Simulation summary

| compound | space group | observed | theory | remark | result |
|---|---|---|---|---|---|
| ZnO | F-43m | ZnO (P63mc): highest zone-centre phonon 552 cm⁻¹ (the silent B1 mode, at 10 K, by inelastic neutron scattering, on a single crystal) | PBEsol | without LO-TO splitting | highest optical phonon frequency at Γ 386 cm^-1 |
| B2 PdCu | Pm-3m | formation enthalpy -25.3 kJ/mol | PET-OMAD-S (machine-learned potential) | - | E_form -0.11 eV/atom |
| LaMo2B2 | I4/mmm | - | PBEsol | without LO-TO splitting | highest optical phonon frequency at Γ 486 cm^-1 |
| NbIn | Pm-3m | - | PBE | - | volume 19.8 Å3/atom |